formula & symmetry & system & method & remark & result & experiment \\
\hline
CoNiPd & P3m1 & - & r²SCAN+rVV10 & - & DOS within ~0.4 eV of EF 1.003 states/eV per atom; electron spin polarization in an energy window around EF -69.99 %; maximum spin magnetic moment on a single atom 2.086 μB & - \\
Bi₂Pd₃S₂ & R3̄m & neutral vacant palladium site (Va_Pd), 28-atom supercell & PBEsol & - & DOS within ~0.4 eV of EF 0.413 states/eV per atom & - \\
C₂SiTa & R3m & neutral interstitial lithium (Liᵢ), 28-atom supercell & optB88-vdW & - & DOS within ~0.4 eV of EF 0.296 states/eV per atom & - \\
Co₂Ni₃PtSi₆ & Pm & - & LDA & - & DOS within ~0.4 eV of EF 0.283 states/eV per atom & - \\
B₄MgSc & Pmmm & lithium at the magnesium position (Li_Mg), sublattice concentration 1/4 & PBEsol & - & DOS within ~0.4 eV of EF 0.192 states/eV per atom & - \\
NbWS2Se2 & P-6m2 & - & LAK & - & DOS within ~0.4 eV of EF 0.352 states/eV per atom & - \\
Pb3Sn & C2/m & - & PBEsol & - & DOS within ~0.4 eV of EF 0.517 states/eV per atom & - \\
Cu3Au-type Cu₃Pt & - & - & PBE & - & DOS within ~0.4 eV of EF 0.424 states/eV per atom; Hill shear modulus 54.94 GPa; Young's modulus E in the Hill approximation 148.7 GPa; C11 210.6 GPa; C12 147.9 GPa; C44 79.95 GPa & - \\
MnP-type PdGe & Pnma & - & PBEsol & - & DOS within ~0.4 eV of EF 0.269 states/eV per atom & - \\
tricobalt boride (Co₃B) & Pnma & - & optB86b-vdW & - & DOS within ~0.4 eV of EF 1.088 states/eV per atom; electron spin polarization in an energy window around EF -53.07 %; maximum spin magnetic moment on a single atom 1.146 μB & ordered moment 1.116 μB (for Co, saturation magnetization) \\
C11b tungsten silicide & - & vanadium at the tungsten position, 20% V doping & PBE & - & DOS within ~0.4 eV of EF 0.231 states/eV per atom & - \\
AsGa₂InP₂ & P4mm & - & PBE & - & DOS within ~0.4 eV of EF 0.369 states/eV per atom; formation energy referenced to the P4mm phases of In₃AsP₂ and Ga₃AsP₂ 21.02 meV per atom & - \\
NbTa₂W₃ & Pm & - & PBEsol & - & DOS within ~0.4 eV of EF 0.683 states/eV per atom & - \\
tetragonal AlPt₃ & P4/mbm & palladium at the platinum position (Pd_Pt) (site 1 of 3), sublattice concentration 1/24 & LAK & - & DOS within ~0.4 eV of EF 0.500 states/eV per atom & - \\
C₄Hf₂MoSi & P3m1 & tantalum at the hafnium position (Ta_Hf) (site 1 of 2), sublattice concentration 1/8 & PBE & - & DOS within ~0.4 eV of EF 0.533 states/eV per atom & - \\
IrPt3Si4 & Pm & Co substituting for Ir, 1 in 4 & r²SCAN & - & DOS within ~0.4 eV of EF 0.222 states/eV per atom & - \\
AlMo₆Si & Pm3̄ & germanium at the silicon position (Ge_Si), sublattice concentration 1/4 & PBE & - & DOS within ~0.4 eV of EF 0.485 states/eV per atom & - \\
ordered Sn₀.₂₅Si₀.₂₅Ge₀.₅ & R3m & aluminum at the tin position (Al_Sn), sublattice concentration 1/7 & PBEsol & - & DOS within ~0.4 eV of EF 0.122 states/eV per atom & - \\
GeSi₃Sn₂ & P3m1 & neutral vacant tin site (Va_Sn) (site 2 of 2), 24-atom supercell & r²SCAN+SOC & - & DOS within ~0.4 eV of EF 0.255 states/eV per atom & - \\
B2 AlCo & Pm-3m & - & RPBE & doubtful & DOS within ~0.4 eV of EF 0.464 states/eV per atom & - \\
HfTiSi2 & Pmn21 & - & vdW-DF2 & - & DOS within ~0.4 eV of EF 0.352 states/eV per atom & - \\
CoIrSi₄ & R3̄m & - & PBEsol & - & DOS within ~0.4 eV of EF 0.339 states/eV per atom & - \\
MoNbS₂Se₂ & P6̄m2 & neutral vacant sulfur site (Va_S), 24-atom supercell & LDA & doubtful & DOS within ~0.4 eV of EF 0.254 states/eV per atom & - \\
Si₄Ta₃V & Pmm2 & - & LDA & - & DOS within ~0.4 eV of EF 0.445 states/eV per atom & - \\